formula, symmetry, system, experiment, theory, mean atomic volume [Å³ per atom]
HfWO₅, I4mm, -, -, PET-OMat-S (machine-learned potential), 19.8
Hf₂Ti₂NbN₅, R3m, (0001) in-plane biaxial strain of +0.5%, -, PBE, 10.7
face-centered cubic Pt, -, -, volume 15.08 Å³/atom (diffraction), RPBE, 15.9
Sn2Si3, R-3m, -, -, PET-OMat-S (machine-learned potential), 26.1
Co₃Cu, P-6m2, -, -, PBEsol, 10.7
TiAl5, C2/m, -, -, MACE-MPA-0 (machine-learned potential), 16.0
AlN, P63/mmc, -, AlN (P63mc): volume 10.43 Å³/atom (diffraction), vdW-DF2, 16.4
ordered InGa₀.₅Al₀.₅O₃, R3, -, -, PBE+D3, 11.2